Calculated properties

With MACE-MPA-0 (machine-learned potential), we obtain for ScZnTlC2 (scandium zinc thallium carbide) (P-4m2) a formation energy per atom of 0.7 eV/atom. With PBE, we obtain for SnGe3O8 (Pmmm) (-1.5% biaxial strain in the (001) plane) a length of lattice vector a of 2.950 Å, a length of lattice vector b of 6.363 Å, a unit-cell edge length c of 6.535 Å, a calculated density of 6.289 g/cc, an average nearest-neighbour interatomic distance of 1.905 Å and a shortest Ge nearest-neighbour distance of 1.848 Å. With AM05, we obtain for wurtzite GaP (under biaxial strain of -1% in the (0001) plane) a calculated smallest direct gap of 1.417 eV. As measured, GaP (P63mc) has a band gap of 2.19 eV (nanostructure, film, 10 K, photoluminescence excitation). With PBEsol, we obtain for Hf2ZrCrN4 (hafnium zirconium chromium nitride) (Pmm2) an electronic DOS in a window of about ±0.2 eV centered on the Fermi energy of 0.414 states/eV per atom, a spin polarization ratio near the Fermi energy of 15.49 % and a largest single-site spin moment (m_max) of 2.311 μB. Calculations on MoSSe (P63mc) with SCAN (remark: doubtful: it includes the strain energy of another functional's geometry) yield a relative energy E_rel (reference: P3m1 ordering) of -4.019 meV per atom. With rev-vdW-DF2, we obtain for Lu4Ti3O12 (lutetium titanium oxide) (R-3) (at 4 GPa) a me* of 1.33 m_0. Calculations on HfGeO4 (Cmmm) with SevenNet-0 (machine-learned potential) yield a bulk modulus B of 207 GPa. Measurements on HfGeO4 (I41/a) find a bulk modulus of 242 GPa (high-pressure angle-dispersive powder X-ray diffraction). With PBE, we obtain for Sr2CoMnO5 (strontium cobalt manganese oxide) (P4/mmm) an electronic DOS in a window of about ±0.2 eV centered on the Fermi energy of 0.667 states/eV per atom, a spin polarization ratio near the Fermi energy of -76.71 % and a largest single-site spin moment (m_max) of 2.946 μB. Calculations on TaNbP2 (tantalum niobium phosphide) (P3m1) with PET-MAD-S 1.6 (machine-learned potential) yield a lowest optical-branch frequency at the BZ center (negative for an imaginary mode) of -71.53 1/cm. Calculations on AgCrSeTe (R3m) (at 2 GPa) with PBEsol (remark: doubtful) yield a longest center-to-vertex distance in the Ag coordination polyhedron of 2.796 Å. With PBEsol, we obtain for InPS4 (I-4) (under biaxial strain of +1.5% in the (100) plane, other dimensions fixed) a lowest optical-branch frequency at the BZ center (negative for an imaginary mode) of 75.45 1/cm, an average electronic part of the relative permittivity of 5.796 and an orientationally averaged refractive index in the long-wavelength limit of 2.408. Experimentally, unstrained InPS4 (I-4) has a refractive index of 2.5125 (at 508.6 nm, along c). Calculations on InGa3N4 (indium gallium nitride) (Pm) (+1% axial strain in the [010] direction) with PBE yield a longest center-to-vertex distance in the Ga coordination polyhedron of 2.023 Å and an average Poisson strain of -0.241 %. With PET-OMat-S (machine-learned potential), we obtain for CuPt-ordered Ga2PAs (+0.8% axial strain in the [0001] direction) an elastic strain energy of 0.615 meV per atom and an axial stress under uniaxial loading (tensile positive) of 1.074 GPa. With PBEsol, we obtain for GeSi3O8 (C2) a formation energy per atom of -2.5 eV/atom. Calculations on Ga7AlP2As6 (R3) (under biaxial strain of -1.2% in the (0001) plane) with PBEsol yield a strain along the (0001) plane normal of 0.704 %. With PBEsol, we obtain for cubic SrTiO3 (Pm-3m) (+3% axial strain in the [111] direction) a hole effective mass (harmonic mean over directions) of 1.164 m_0, an elastic strain energy of 8.857 meV per atom and an axial stress under uniaxial loading (tensile positive) of 8.030 GPa.